{"compound": "LaY₂Cu₂Al₇", "space_group": "R3̄m", "method": "r²SCAN", "mean Bader basin volume (La) [Å³]": 22.2, "mean Bader basin volume (Y) [Å³]": 16.9, "mean Bader basin volume (Cu) [Å³]": 20.6, "mean Bader basin volume (Al) [Å³]": 18.4}
{"compound": "LaPd4In8", "space_group": "I4/mmm", "method": "r²SCAN", "nearest neighbours (Pd–In) [Å]": 2.82, "nearest neighbours (La–In) [Å]": 3.27}
{"compound": "Ta₂Co₂Al", "space_group": "P4/mbm", "method": "r²SCAN", "sizes of spin moments (with spin-orbit coupling, Co) [μB]": 0.86}
{"compound": "C10H8ClNO", "space_group": "P-1", "measured": "volume = 9.86 Å³/atom (100 K, diffraction)", "method": "r2SCAN+rVV10", "volume [Å³/atom]": 9.5}
{"compound": "Ni₂RhPd", "space_group": "I4/mmm", "method": "r²SCAN", "colour CIELAB (L*)": 88, "colour CIELAB (a*)": -1, "colour CIELAB (b*)": 3, "colour CIELAB (C*)": 3}
{"compound": "Ba₅Ni", "space_group": "Cm", "method": "r²SCAN", "density [g/cm³]": 3.89}
{"compound": "Cs₃K(O₂)₃", "space_group": "R3̄c", "method": "HSE06", "calculated band gap [eV]": 0.00}
{"compound": "CaUMo4O16", "space_group": "P2/c", "measured": "volume = 14.25 Å³/atom (diffraction)", "method": "r²SCAN", "volume [Å³/atom]": 14.3}
{"compound": "CuSe₄S₂Br₂", "space_group": "P1̄", "method": "r2SCAN+rVV10", "nearest neighbours (Se–S) [Å]": 2.21, "nearest neighbours (Cu–Se) [Å]": 2.43, "nearest neighbours (Cu–Br) [Å]": 2.44}
{"compound": "La2Ir3AgSn4", "space_group": "P-4m2", "method": "r²SCAN", "plasma frequency [eV]": 3.76, "rms Fermi velocity [×10⁵ m/s]": 4.82, "resistivity times mean free path [×10⁻¹⁶ Ω m²]": 17.9, "lowest plasma frequency [eV]": 1.90, "highest plasma frequency [eV]": 4.41, "resistivity times mean free path along best axis [×10⁻¹⁶ Ω m²]": 13.0}
{"compound": "NaAgCO₃", "space_group": "C2/c", "method": "r²SCAN", "volume [Å³/atom]": 12.7}
{"compound": "AuCu3-type PrSn₃", "method": "r²SCAN", "colour CIELAB (L*)": 88, "colour CIELAB (a*)": 1, "colour CIELAB (b*)": 2, "colour CIELAB (C*)": 2}
{"compound": "Au₆ZnSb", "space_group": "P4/mmm", "method": "r²SCAN", "energy of formation [eV/atom]": 0.01}
{"compound": "Sr₃BiAs", "space_group": "P2₁/c", "method": "r2SCAN with spin–orbit coupling", "valence spin splitting [meV]": 0.00, "valence spin splitting coefficient α [eV Å]": 0.00, "conduction spin splitting [meV]": 0.00, "conduction spin splitting coefficient α [eV Å]": 0.00}
{"compound": "MgFe₂Al₉", "space_group": "P6/mmm", "method": "r²SCAN", "states at the Fermi level [per eV per atom]": 0.31}
{"compound": "KLiCdO₂", "space_group": "C2/m", "method": "r²SCAN", "distance to the next valence band [eV]": 0.09}
{"compound": "RbGe₃NbO₉", "space_group": "P6̄c2", "method": "HSE06", "calculated least direct gap [eV]": 5.21, "calculated band gap with spin-orbit coupling [eV]": 5.13}
{"compound": "Sc₂TiSnC", "space_group": "P4/mmm", "method": "r²SCAN", "reflectance (450 nm) [%]": 47, "reflectance (550 nm) [%]": 46, "reflectance (633 nm) [%]": 47, "reflectance (650 nm) [%]": 48}
{"compound": "La₆Ag₅In", "space_group": "Cmmm", "method": "r²SCAN", "bulk modulus [GPa]": 52}
{"compound": "LiTl2EuCl6", "space_group": "P21/c", "method": "r2SCAN+rVV10", "field gradient Vzz (Li) [×10²¹ V/m²]": -0.008, "field gradient's asymmetry (Li)": 0.56, "quadrupole coupling size (Li) [MHz]": 0.0081, "highest NQR line (Li) [MHz]": 0.0043, "field gradient Vzz (Tl) [×10²¹ V/m²]": -3.81, "field gradient's asymmetry (Tl)": 0.81}
{"compound": "Na₂SrNpO₄", "space_group": "P2/m", "method": "r²SCAN", "electron mass (along b) [m_e]": 2.5, "electron mass (at 3° from c) [m_e]": 2.9, "electron mass (at 3° from the normal to the bc plane) [m_e]": 7.5}
{"compound": "Bi₂ZrO₅", "space_group": "Pnma", "method": "r2SCAN with spin–orbit coupling", "valence spin splitting [meV]": 0.00, "valence spin splitting coefficient α [eV Å]": 0.00, "conduction spin splitting [meV]": 0.00, "conduction spin splitting coefficient α [eV Å]": 0.00}
{"compound": "Nd₃AgSiS₇", "space_group": "P6₃", "method": "r²SCAN", "elastic constant (C11) [GPa]": 118, "elastic constant (C12) [GPa]": 40.6, "elastic constant (C13) [GPa]": 50.6, "elastic constant (C33) [GPa]": 125, "elastic constant (C44) [GPa]": 35.6}
{"compound": "Cs₃NaTc₂O₈", "space_group": "C2/m", "method": "r²SCAN", "net moment [μB/atom]": 0.00}
{"compound": "NbPd₅Cu₂", "space_group": "I4/mmm", "method": "r²SCAN", "mean Bader basin volume (Nb) [Å³]": 12.6, "mean Bader basin volume (Pd) [Å³]": 15.8, "mean Bader basin volume (Cu) [Å³]": 11.4}
{"compound": "Tb₂BiO₂", "space_group": "I4/mmm", "method": "r²SCAN", "wavelength (dip in reflectance) [nm]": 510, "reflectance (dip in reflectance) [%]": 9}
{"compound": "C₇H₅F₂NO₂", "space_group": "P2₁2₁2₁", "method": "r2SCAN+rVV10", "mean Bader basin volume (C) [Å³]": 9.5, "mean Bader basin volume (H) [Å³]": 4.4, "mean Bader basin volume (O) [Å³]": 15.2, "mean Bader basin volume (N) [Å³]": 11.8, "mean Bader basin volume (F) [Å³]": 16.1}
{"compound": "Sc₂Pt₄GaGe", "space_group": "Amm2", "method": "r²SCAN", "energy of formation [eV/atom]": -1.08}
{"compound": "trirutile iron tellurate", "method": "r2SCAN+U", "mean electron mass [m_e]": 3.40}
{"compound": "BaPd₃Ag₉", "space_group": "C2/m", "method": "r²SCAN", "states at the Fermi level [per eV per atom]": 0.29}
{"compound": "PaOTe", "space_group": "P4/nmm", "method": "r2SCAN+rVV10", "mean interband ε2 from 800 to 2500 nm": 8.6}
{"compound": "Y₂Pt₃P", "space_group": "Fmmm", "method": "r²SCAN", "resistivity times mean free path along worst axis [×10⁻¹⁶ Ω m²]": 57.5}